{"compound": "Al4GeHfO10", "space_group": "Amm2, no. 38", "system": "under 5 GPa", "method": "LMBJ", "computed smallest direct gap [eV]": 6.402}
{"compound": "Sc4S3O3", "space_group": "C2, no. 5", "method": "HSE06 hybrid DFT", "computed bandgap energy [eV]": 3.26}
{"compound": "Ba2CoZnO2Se2", "space_group": "P3m1", "method": "HSE06 hybrid DFT", "remark": "not the ground state", "maximum atom-resolved spin moment [Bohr magnetons]": 2.477}
{"compound": "YInP2O8", "space_group": "I-4m2", "method": "TASK", "harmonic mean of the directional hole effective masses [m_0]": 2.869}
{"compound": "1T-vanadium(IV) selenide", "space_group": "P-3m1, no. 164", "system": "+2% strain along the [0001] axis, no transverse cell relaxation", "method": "DFT-LDA", "magnetization M [μ_B/atom]": 0.00}
{"compound": "ordered MoAs0.25P1.75", "space_group": "P3m1, no. 156", "method": "r2SCAN meta-GGA", "highest phonon frequency at q = 0 for the cell used in the calculation [cm^-1]": 528.9, "ΔE_mix vs. P-6m2 MoAs2 and P-6m2 MoP2 [meV per atom]": 8.150}
{"compound": "PdNi2InSb", "space_group": "P3m1", "method": "HSE06 hybrid DFT", "bulk modulus B [GPa]": 133}
{"compound": "CaCd2Zn2Te5", "space_group": "R3m, no. 160", "system": "[0001] axis strained uniaxially by -1.5%", "method": "r2SCAN+rVV10", "average volume per atom [Å3/atom]": 33.3}
{"compound": "NaMnSb", "space_group": "P4/nmm, no. 129", "system": "[100] axis strained uniaxially by -0.5%", "method": "r2SCAN+rVV10", "maximum atom-resolved spin moment [Bohr magnetons]": 4.456, "lab value": "unstrained NaMnSb (PbFCl type, P4/nmm): ordered moment = 4.08 μB (for Mn, extrapolated to 0 K)"}
{"compound": "ordered CdS0.25Se0.25Te0.5", "space_group": "I-42m, no. 121", "method": "WC", "computed bandgap energy [eV]": 0.35}
{"compound": "Mg2Si", "space_group": "Fm-3m", "system": "-1% biaxial strain in the (001) plane", "method": "DFT (PBEsol)", "remark": "without LO-TO splitting", "ω_max(Γ) [cm^-1]": 291, "lab value": "unstrained Mg2Si (Fm-3m): highest zone-centre phonon = 266.9 cm⁻¹ (300 K, infrared-active TO mode)"}
{"compound": "Cs2AuH5", "space_group": "I4mm", "method": "DFT (PBEsol)", "remark": "without LO-TO splitting", "ω_max(Γ) [cm^-1]": 2040}